Computed values

With r2SCAN, we obtain for orthorhombic Na$_{3}$Ir$_{4}$Pd$_{2}$B$_{6}$ (space group C222, #21) a calculated band gap of 0.00 eV.
Calculations on rhombohedral AgCoS$_{2}$ (space group R$\bar{3}$m, #166) with HSE06 yield a calculated band gap of 1.25 eV.
Calculations on hexagonal EuO (space group P6$_{3}$/mmc, #194) with r2SCAN+rVV10 yield a calculated band gap of 0.00 eV. When EuO (Fm-3m) is measured, the band gap is 1.12 eV.
Calculations on hexagonal LiBaSb (space group P$\bar{6}$2m, #189) with HSEsol yield a calculated band gap of 1.14 eV.
With r2SCAN, we obtain for NaCrH4 (space group R3) a calculated band gap of 2.42 eV.
With r2SCAN+U, we obtain for CoO(OH) (space group Pmn21) a calculated band gap of 2.04 eV.
With HSE06, we obtain for Th2HfTe7 (space group P21/m) a calculated band gap of 1.07 eV.
With GW (G0W0@HSE06), we obtain for orthorhombic CsLaHgS$_{3}$ (space group Cmcm, #63) (start: HSE06) a calculated band gap of 3.54 eV.
With r2SCAN, we obtain for tetragonal Ti$_{3}$RuPd$_{4}$ (space group P4/mmm, #123) a calculated band gap of 0.00 eV.
Calculations on NaCuTe (space group F-43m) with HSE06 yield a calculated band gap of 1.69 eV.
With HSE06, we obtain for orthorhombic BaCu$_{2}$SnS$_{4}$ (space group Ama2, #40) a calculated band gap of 2.03 eV. Measurements on BaCu2SnS4 (P31) find a band gap of 2.05 eV.
Calculations on KNaCdTe2 (space group P2/m) with r2SCAN yield a calculated band gap of 1.68 eV.
Calculations on orthorhombic SrCuScSe$_{3}$ (space group Cmcm, #63) with HSE06 yield a calculated band gap of 1.55 eV.
Calculations on Ag3F8 (space group P-1) with r2SCANh yield a calculated band gap of 1.93 eV.
Calculations on orthorhombic Na$_{2}$Ga$_{2}$SiS$_{6}$ (space group Fdd2, #43) with r2SCAN+rVV10 yield a calculated band gap of 3.86 eV. As measured, it has a band gap of 3.93 eV (orthorhombic).
Calculations on chalcopyrite CuAlTe$_{2}$ with DD-r2SCANH with spin-orbit coupling yield a calculated band gap of 2.21 eV. In experiments on it, the band gap is 2.06 eV (chalcopyrite, 300 K).
With HSE06, we obtain for RaBa3Ta2O9 (space group P-3m1) a calculated band gap of 4.67 eV.
Calculations on hexagonal K$_{9}$Pb (space group P$\bar{6}$m2, #187) with r2SCAN yield a calculated band gap of 0.00 eV.
With HSE06, we obtain for tetragonal La$_{4}$O$_{5}$Te (space group I$\bar{4}$, #82) a calculated band gap of 2.81 eV.
Calculations on trigonal Na$_{2}$PdTe (space group P$\bar{3}$m1, #164) with r2SCAN+rVV10 yield a calculated band gap of 0.29 eV.
With r2SCAN, we obtain for tetragonal KCrS (space group P4/nmm, #129) a calculated band gap of 0.00 eV.
Calculations on BaNiF4 (space group Cmc21) with HSE06 yield a calculated band gap of 6.16 eV.
With HSE06, we obtain for monoclinic ordered Cs$_{0.75}$Rb$_{0.25}$Si (space group Cc, #9) a calculated band gap of 1.99 eV.
With HSE06, we obtain for monoclinic Sr2CdWO6 a calculated band gap of 4.69 eV.